Calculations on the cobalt manganese oxide CoMn₂O₄ [Cmcm] with r2SCAN+U yield a mean atomic volume of 9.7 Å³/atom.
Calculations on T′-La₂CuO₄ [I4/mmm] with r2SCAN meta-GGA yield a ΔHf of -2.84 eV per atom.
Calculations on Ba₂Mg₁₅Al₂ intermetallic [R-3m] with r2SCAN meta-GGA yield a ΔHf of -0.06 eV per atom.
Calculations on the yttrium rhodium germanide YRhGe₂ [Immm] with r2SCAN meta-GGA yield a magnetization M of 0.00 μB per atom.
Calculations on 1T-LiVS₂ with DFT (PBE) yield a mean atomic volume of 15.5 Å³/atom. In the lab, it shows a volume of 15.19 Å³/atom (diffraction).
Calculations on KB3O5 [Cc] with DFT (PBE) yield a ΔHf of -2.41 eV per atom. In the lab, K2B6O10 (phase not stated) shows a formation enthalpy of -1107.4 kcal/mol (polycrystal, 298 K, solution calorimetry).
With DFT (PBE), we obtain for MoSi2-type Ti2Zn [I4/mmm] a bulk modulus K of 112 GPa.
With r2SCAN meta-GGA, we obtain for MgSbS2Br [C2/m] a r2SCAN electronic dielectric constant of 6.49.
Calculations on CuB9N9I [P-6] with r2SCAN, on the structure from r2SCAN+rVV10, of the electrons alone, at long wavelengths yield a r2SCAN refractive index of 2.039 and a r²SCAN-calculated refractive index anisotropy Δn of 0.544.
With r2SCAN meta-GGA, we obtain for Pd₂CuIn intermetallic [Pmmn] a mean atomic volume of 15.2 Å³/atom.
Calculations on SrBC₂I [P2₁] with r2SCAN meta-GGA yield a mean atomic volume of 19.7 Å³/atom.
With HSE06 hybrid DFT, we obtain for TlAg4CuSe3 [P2] a theoretical bandgap of 0.53 eV.
Calculations on the lithium zinc nitride LiZnN [P6₃/mmc] with r2SCAN meta-GGA yield a calculated density of 4.40 g/cc and an E_compound − E_competing phases of 181 meV/atom. In experiments on LiZnN (antifluorite type, F-43m), the density is 4.61 g/cm³.
With r2SCAN meta-GGA, we obtain for the iron thallium arsenide FeTlAs [P4/mmm] a highest magnetic moment on any atom of 2.89 μB, a spontaneous magnetization of 0.00 T, a Fermi-level spin polarization magnitude of 0.0 % and a magnetic energy difference ΔE = E_other − EFM (lowest-energy other order) of -182 meV per magnetic atom.
With r2SCAN+U+rVV10, we obtain for Ca₂NiO₂Cl₂ [I4/mmm] a ΔHf of -2.43 eV per atom.
Calculations on BC₂N [R3m] with r2SCAN meta-GGA yield a shear modulus of 462 GPa and a Young's modulus E of 1006 GPa. In experiments on BC2N (cubic (c-BC2N)), the shear modulus is 238 GPa (polycrystal, nanostructure, nanocrystalline, Brillouin scattering).
With r2SCAN meta-GGA, we obtain for La2Y4Se9S2 [Pm] (no spin) a theoretical bandgap of 0.87 eV.
With DFT (PBEsol), we obtain for tetragonal RbCrF₃ perovskite (compare: mixture) a V0 (PBEsol) of 15.11 Å³/atom, a PBEsol formation enthalpy ΔHf at 0 K of -2.441 eV per atom and a largest magnetic moment on any atom in GGA-PBEsol of 2.99 μB.
With r2SCAN meta-GGA, we obtain for the uranium manganese iron germanide U₂Mn₃FeGe₄ [C2] a highest magnetic moment on any atom of 3.50 μB, a spontaneous magnetization of 0.00 T, a Fermi-level spin polarization magnitude of 0.0 % and a magnetic energy difference ΔE = E_other − EFM (lowest-energy other order) of -72 meV per magnetic atom.
Calculations on ThMnCo₄ intermetallic [F-43m] with r2SCAN meta-GGA yield a ΔHf of -0.06 eV per atom.
Calculations on ordered FeGa₀.₅Al₀.₅ [I4/mmm] with r2SCAN meta-GGA yield a ΔHf of -0.11 eV per atom.
With r2SCAN+U, we obtain for FeNbI6 [C2] a highest magnetic moment on any atom of 3.62 μB, a spontaneous magnetization of 0.13 T and a magnetic energy difference ΔE = E_other − EFM (lowest-energy other order) of 13 meV per magnetic atom.
With r2SCAN meta-GGA, we obtain for the lutetium tantalum nitride LuTaN₂ [R3m] a ΔHf of -1.60 eV per atom.
With r2SCAN+D4, we obtain for Hg₃Te₂Br₂ [I2₁3] a magnetization M of 0.00 μB per atom.